Hf2ZrMoN4 [P4mm], at 2 GPa
functional: r2SCAN meta-GGA
lattice constant a: 3.171 Å
lattice constant c: 9.000 Å
density: 11.01 g/cm³
mean distance to the nearest neighbour: 2.167 Å
shortest distance from N to its first shell of neighbours: 2.073 Å
longest distance from N to its first shell of neighbours: 2.438 Å

TaWSSe3 [Pm], -1.5% uniaxial strain along [100]
functional: r2SCAN+D3(BJ)
lattice constant a: 5.713 Å
lattice constant b: 3.354 Å
lattice constant c: 12.87 Å
density: 8.538 g/cm³
mean distance to the nearest neighbour: 2.486 Å
shortest distance from W to its first shell of neighbours: 2.407 Å

YSc2Al2N5 [R3m]
functional: GGA-PBE
lattice constant a: 3.148 Å
lattice constant c: 38.18 Å
density: 4.602 g/cm³
mean distance to the nearest neighbour: 2.190 Å

GeBiSbTe4 [R3m]
functional: rVV10
lattice constant a: 4.402 Å
lattice constant c: 40.86 Å
density: 6.639 g/cm³
mean distance to the nearest neighbour: 3.066 Å

Ni [Fm-3m], spins ferromagnetic
functional: GGA-PBE
lattice constant a: 3.518 Å
density: 8.950 g/cm³
mean distance to the nearest neighbour: 2.488 Å
experimental value: Ni (Fm-3m): density 8.91 g/cm³ (300 K, bulk); Ni (fcc, Fm-3m): a = 3.524 Å

CdSnO3 [C2/m]
functional: DFT-LDA
lattice constant a: 13.92 Å
lattice constant b: 3.259 Å
lattice constant c: 6.164 Å
density: 6.867 g/cm³
mean distance to the nearest neighbour: 2.035 Å
β of the conventional cell: 105.1 °
experimental value: CdSnO3 (perovskite type, Pnma): density 7.615 g/cm³ (X-ray cell volume)

ZrTiS2Se2, 2D sheet, +2% uniaxial strain along a shortest lattice vector
functional: GGA-PBEsol
lattice constant a: 3.621 Å
lattice constant b: 6.126 Å
mean distance to the nearest neighbour: 2.488 Å
height between the outermost atoms: 3.022 Å
shortest distance from S to its first shell of neighbours: 2.424 Å
longest distance from S to its first shell of neighbours: 2.518 Å

MgCo6Si4Ge2 [P3m1], -1% biaxial strain in the (0001) plane
functional: GGA-PBEsol
lattice constant a: 4.847 Å
lattice constant c: 7.497 Å
density: 6.918 g/cm³
mean distance to the nearest neighbour: 2.351 Å
shortest distance from Ge to its first shell of neighbours: 2.364 Å
longest distance from Ge to its first shell of neighbours: 2.546 Å

TaTi3Si4 [Pmmm], +1.5% biaxial strain in the (001) plane
functional: r2SCAN meta-GGA
lattice constant a: 3.633 Å
lattice constant b: 4.442 Å
lattice constant c: 7.442 Å
density: 6.040 g/cm³
mean distance to the nearest neighbour: 2.594 Å
shortest distance from Ta to its first shell of neighbours: 2.623 Å

Zr3AlN [Cmcm]
functional: GGA-PBE
lattice constant a: 3.368 Å
lattice constant b: 11.57 Å
lattice constant c: 9.010 Å
density: 5.954 g/cm³
mean distance to the nearest neighbour: 2.398 Å
experimental value: a = 3.369, b = 11.498, c = 8.982 Å (single crystal, single-crystal X-ray diffraction, on the paper's own axes)

Al2NP [P3m1], +2% biaxial strain in the (11-20) plane
functional: GGA-PBE
lattice constant a: 3.527 Å
lattice constant c: 5.908 Å
density: 2.628 g/cm³
mean distance to the nearest neighbour: 2.048 Å
shortest distance from Al to its first shell of neighbours: 1.926 Å
longest distance from Al to its first shell of neighbours: 2.128 Å

Pt3Pb2TeS [R3m], -1% uniaxial strain along [0001]
functional: GGA-PBE
lattice constant a: 6.346 Å
lattice constant c: 14.37 Å
density: 11.52 g/cm³
mean distance to the nearest neighbour: 2.555 Å
shortest distance from S to its first shell of neighbours: 2.328 Å
longest distance from S to its first shell of neighbours: 2.328 Å

ZnC2Se2 [Pc], at 6 GPa
functional: GGA-PBEsol
lattice constant a: 4.916 Å
lattice constant b: 4.357 Å
lattice constant c: 6.709 Å
density: 5.905 g/cm³
mean distance to the nearest neighbour: 1.799 Å
shortest distance from Se to its first shell of neighbours: 1.903 Å

HfWMo2N4 [P3m1]
functional: r2SCAN meta-GGA
lattice constant a: 2.893 Å
lattice constant c: 11.52 Å
density: 12.14 g/cm³
mean distance to the nearest neighbour: 2.191 Å
shortest distance from W to its first shell of neighbours: 2.183 Å
longest distance from W to its first shell of neighbours: 2.193 Å

BiSb3Se2Te4 [R3m], +2% biaxial strain in the (0001) plane
functional: PBE+D3(BJ)
lattice constant a: 4.302 Å
lattice constant c: 57.36 Å
density: 6.732 g/cm³
mean distance to the nearest neighbour: 3.004 Å
shortest distance from Bi to its first shell of neighbours: 3.050 Å
longest distance from Bi to its first shell of neighbours: 3.101 Å

Cr3Fe3Sn2 [Amm2]
functional: GGA-PBEsol
lattice constant a: 4.232 Å
lattice constant b: 5.374 Å
lattice constant c: 9.487 Å
density: 8.636 g/cm³
mean distance to the nearest neighbour: 2.433 Å

Nb5Cu4Si4 [I4/m]
functional: GGA-PBE
lattice constant a: 10.23 Å
lattice constant c: 3.612 Å
density: 7.296 g/cm³
mean distance to the nearest neighbour: 2.448 Å
shortest distance from Si to its first shell of neighbours: 2.343 Å
longest distance from Si to its first shell of neighbours: 2.788 Å
experimental value: a = 10.191, c = 3.6 Å (tetragonal, X-ray diffraction)

W2Re2SSe7 [Pm], +2.4% uniaxial strain along [100]
functional: r2SCAN+D3(BJ)
lattice constant a: 5.856 Å
lattice constant b: 3.219 Å
lattice constant c: 12.95 Å
density: 9.015 g/cm³
mean distance to the nearest neighbour: 2.477 Å
shortest distance from S to its first shell of neighbours: 2.365 Å

ScGe2SbTe5 [P3m1]
functional: rev-vdW-DF2
lattice constant a: 4.214 Å
lattice constant c: 17.07 Å
density: 6.011 g/cm³
mean distance to the nearest neighbour: 2.931 Å

Au2In3Sn [R3m], +1.5% uniaxial strain along [1-100]
functional: GGA-PBEsol
lattice constant a: 4.687 Å
lattice constant c: 22.70 Å
density: 9.987 g/cm³
mean distance to the nearest neighbour: 2.830 Å
shortest distance from In to its first shell of neighbours: 2.812 Å
longest distance from In to its first shell of neighbours: 2.882 Å

In4NPAs2 [P-42m], at 0.5 GPa
functional: GGA-PBEsol
lattice constant a: 5.730 Å
lattice constant c: 5.753 Å
density: 5.750 g/cm³
mean distance to the nearest neighbour: 2.364 Å
shortest distance from P to its first shell of neighbours: 2.543 Å
longest distance from P to its first shell of neighbours: 2.543 Å

Ge2BiSbTe5 [R3m], -1.5% biaxial strain in the (0001) plane
functional: rev-vdW-DF2
lattice constant a: 4.196 Å
lattice constant c: 54.31 Å
density: 6.700 g/cm³
mean distance to the nearest neighbour: 2.957 Å
shortest distance from Ge to its first shell of neighbours: 2.819 Å
longest distance from Ge to its first shell of neighbours: 2.828 Å

CdZnO2 [R3m], -1% biaxial strain in the (0001) plane
functional: GGA-PBE
lattice constant a: 3.393 Å
lattice constant c: 17.37 Å
density: 6.033 g/cm³
mean distance to the nearest neighbour: 2.043 Å
shortest distance from Cd to its first shell of neighbours: 2.190 Å
longest distance from Cd to its first shell of neighbours: 2.222 Å

Ba2YCu3O8 [P4/mmm]
functional: r2SCAN meta-GGA
lattice constant a: 3.885 Å
lattice constant c: 11.42 Å
density: 6.574 g/cm³
mean distance to the nearest neighbour: 2.105 Å
shortest distance from Y to its first shell of neighbours: 2.392 Å
longest distance from Y to its first shell of neighbours: 2.392 Å

NiAs-type chromium monotelluride, spins alternating (0001) planes
functional: GGA-PBEsol
lattice constant a: 4.051 Å
lattice constant c: 5.872 Å
density: 7.148 g/cm³
mean distance to the nearest neighbour: 2.761 Å
experimental value: CrTe (NiAs type, P63/mmc): a = 3.989, c = 6.223 Å

alpha-MgH2 [P42/mnm]
functional: r2SCAN meta-GGA
lattice constant a: 4.472 Å
lattice constant c: 2.989 Å
density: 1.462 g/cm³
mean distance to the nearest neighbour: 1.927 Å
shortest distance from Mg to another atom: 1.927 Å
experimental value: a = 4.517, c = 3.022 Å (rutile, tetragonal, 300 K, synchrotron powder XRD), density 1.45 g/cm³ (tetragonal, 298 K)

Zr2TiMoSe8 [P2/m], -1.5% uniaxial strain along [010]
functional: PBE+D3(BJ)
lattice constant a: 6.168 Å
lattice constant b: 3.497 Å
lattice constant c: 12.01 Å
density: 6.142 g/cm³
mean distance to the nearest neighbour: 2.583 Å
shortest distance from Se to its first shell of neighbours: 2.550 Å

Al8P4Sb3As [R3m], -4.5% biaxial strain in the (0001) plane
functional: GGA-PBEsol
lattice constant a: 7.766 Å
lattice constant c: 20.55 Å
density: 3.620 g/cm³
mean distance to the nearest neighbour: 2.398 Å
shortest distance from Al to its first shell of neighbours: 2.336 Å
longest distance from Al to its first shell of neighbours: 2.618 Å

AlB3N4 [Imm2]
functional: PBE+D3(BJ)
lattice constant a: 2.629 Å
lattice constant b: 27.20 Å
lattice constant c: 4.486 Å
density: 2.390 g/cm³
mean distance to the nearest neighbour: 1.500 Å

Pt2SSeTe2 [Pm]
functional: rev-vdW-DF2
lattice constant a: 4.979 Å
lattice constant b: 3.902 Å
lattice constant c: 6.756 Å
density: 9.568 g/cm³
mean distance to the nearest neighbour: 2.571 Å
β of the conventional cell: 90.16 °

InPS4 [I-4]
functional: r2SCAN meta-GGA
lattice constant a: 5.742 Å
lattice constant c: 9.046 Å
density: 3.051 g/cm³
mean distance to the nearest neighbour: 2.120 Å
experimental value: a = 5.6, c = 9.02 Å (structure determination), density 3.16 g/cm³ (tetragonal)

ZrTi4N5 [I4/m]
functional: r2SCAN meta-GGA
lattice constant a: 6.826 Å
lattice constant c: 4.337 Å
density: 5.797 g/cm³
mean distance to the nearest neighbour: 2.099 Å
shortest distance from Ti to its first shell of neighbours: 2.081 Å
longest distance from Ti to its first shell of neighbours: 2.182 Å